DFT results

Calculations on Ru substituting for Ni in Ni2In3 (P-3m1) (1 in 12) with DFT-HSE06 yield a density of states N(E) averaged over approximately EF ± 0.4 eV of 0.284 states/eV per atom.
With DFT-HSE06, we obtain for the (010) facet of TiMo (#59) (14.1 Å thick film) (remark: doubtful: it includes the strain energy of another functional's geometry) a surface formation energy of 2.78 J m-2.
With rVV10, we obtain for Ti₂Sn₃SSe₉ (#1) a density of states N(E) averaged over approximately EF ± 0.4 eV of 0.398 states/eV per atom.
Calculations on the (001) facet of Ir₂Rh (#71) (16.2 Å thick film) with v2-sregTM yield a calculated Eg of 0.00 eV.
Calculations on a neutral vacant cesium site (Va(Cs)) in CsCrSe₂ (#166) (52-atom host supercell) with TASK yield a total magnetization of the cell of 38 Bohr magnetons and a largest local magnetic moment (spin contribution) of 3.586 Bohr magnetons.
Calculations on substitutional niobium on the copper site (Nb(Cu)) (site 1 of 2) in enargite-type Cu₃PSe₄ (1 out of 12) with evGW0@r²SCAN yield a calculated maximum bandgap in the neighbourhood of the Fermi energy of 0.280 eV and a calculated energy gap between occupied and unoccupied states of 0.280 eV. Experiment gives undoped Cu3PSe4 (Pmn21) a band gap of 1.35 eV (optical band gap).
With PET-OMat-S (machine-learned potential), we obtain for the (112̄0) facet of Mn₂ZnC (#166) (7.0 Å thick film) a surface formation energy of 2.02 J m-2.
Calculations on substitutional scandium on the yttrium site (Sc(Y)) (site 1 of 3) in Y₅Ag (#123) (1 out of 20) with r²SCAN+SOC yield a density of states N(E) averaged over approximately EF ± 0.4 eV of 1.450 states/eV per atom.
Calculations on substitutional titanium on the magnesium site (Ti(Mg)) in normal spinel MgAl₂O₄ (1 out of 8) with PBEsol+DMFT yield a maximum PM-phase persistent d-shell moment of 1.948 Bohr magnetons and a maximum instantaneous local moment of a d shell of 2.046 Bohr magnetons.
With HSE12, we obtain for IrPdCo₂Si₂ (#99) (remark: doubtful: it relaxed to a cell whose proportions differ from the given one's by over 8%) a cell volume per atom of 12.9 Å3/atom.
Calculations on a neutral vacant iridium site (Va(Ir)) in W₂IrCo (#123) (32-atom supercell, referenced to the pure elements) with DFT-HSE06 (remark: doubtful: it includes the strain energy of another functional's geometry) yield an E_form of 4.90 eV.
Calculations on CdO (Pmmn) with DFT-PBEsol yield a calculated energy gap between occupied and unoccupied states of 0.000 eV.
With r²SCAN+D3(BJ), we obtain for a two-dimensional crystal of CdCl₂ (#166) (layer number N = 1) a mean NN distance of 2.645 Å, a distance between the outermost atomic planes of 2.906 Å and an a-axis lattice constant of 3.828 Å.
Calculations on a neutral vacant indium site (Va(In)) in Mg₅ZnIn₂ (#12) (32-atom host supercell) with DFT-PBEsol yield a density of states N(E) averaged over approximately EF ± 0.4 eV of 0.404 states/eV per atom.
Calculations on a neutral vacant calcium site (Va(Ca)) in CaYAgCu (#216) (32-atom host supercell) with HSE12 yield a density of states N(E) averaged over approximately EF ± 0.4 eV of 0.602 states/eV per atom.
With DFT-PBEsol, we obtain for a thin film exposing the (101̄0) face of VMoSi (thickness ≈ 12 Å, indices referred to the ordered cell, Nb substituted for the outermost V) a density of states N(E) averaged over approximately EF ± 0.2 eV of 0.753 states/eV per atom.
With DFT-HSE06, we obtain for the (100) facet of Al₃PAs₂ (#36) (11.9 Å thick film) a mean NN distance of 2.388 Å, a slab thickness between the outermost nuclei of 10.28 Å and a shortest interatomic distance of 2.351 Å.
Calculations on Ba2N2At (C2/c) with HISS yield a calculated Eg of 0.00 eV.
Calculations on InCuSnS₃ (#40) with DFT-PBEsol yield a cell volume per atom of 19.8 Å3/atom.
Calculations on the (110) facet of elpasolite Rb₂NaNiF₆ (11.8 Å thick film) with DFT-PBEsol yield a magnetization M of 0.10 μ_B/atom.
With HSE12s, we obtain for the (010) facet of Cu₂GeTe₃ (#44) (12.6 Å thick film) a density of states N(E) averaged over approximately EF ± 0.2 eV of 0.062 states/eV per atom.
With DFT-HSE06, we obtain for the (101) surface of Ta4IrCo (P4/mcc) (3.9 Å film) (remark: doubtful: it includes the strain energy of another functional's geometry) a surface formation energy of 2.92 J m-2.
With DFT-PBEsol, we obtain for the (112̄0) facet of CaYPt₄Sn₂ (#187) (4.5 Å thick film) a work function of 3.85 eV.
With DFT-PBEsol, we obtain for a (110) film of AuAg6Zn2 (about 11 Å thick (on the ordered crystal's own axes)) a work function of 4.27 eV.
With HISS+SOC, we obtain for the (100) facet of Pb₅S₃SeTe (#44) (4.3 Å thick film) an E_vac − E_CBM of 3.52 eV.
With DFT-PBEsol, we obtain for a neutral Cu-on-Ga antisite (3-fold site) in La2Cu3Ga6 (P31m) (33-atom cell) a density of states N(E) averaged over approximately EF ± 0.4 eV of 0.529 states/eV per atom.
Calculations on Na₂CuN (#123) with vdW-DF-cx yield a calculated Eg of 0.00 eV.
Calculations on a two-dimensional crystal of YSI (#59) (2L) with DFT (LDA) yield an E_vac − E_CBM of 4.15 eV.
With DFT-HSE06, we obtain for a neutral vacant tellurium site (Va(Te)) (site 1 of 6) in Cd₅HgTe₆ (#1) (24-atom host supercell) an average outward displacement of the defect's nearest neighbors of -0.092 Å and a largest displacement magnitude among host-lattice atoms of 1.160 Å.
With DFT-r2SCAN, we obtain for substitutional potassium on the lanthanum site (K(La)) (next to 8 Ge and 4 Pt) in La₂PtGe₃ (#25) (1 out of 8) a substitution energy of 2.52 eV.
Calculations on substitutional bromine on the iodine site (Br(I)) in a sheet of CaI₂ (1 out of 24) with DFT-PBEsol yield a calculated maximum bandgap in the neighbourhood of the Fermi energy of 3.766 eV and a calculated energy gap between occupied and unoccupied states of 3.766 eV.
With DFT-r2SCAN, we obtain for substitutional aluminum on the germanium site (Al(Ge)) (site 1 of 6) in SnGe₁₁ (#115) (1 out of 44) a substitution energy of 0.10 eV.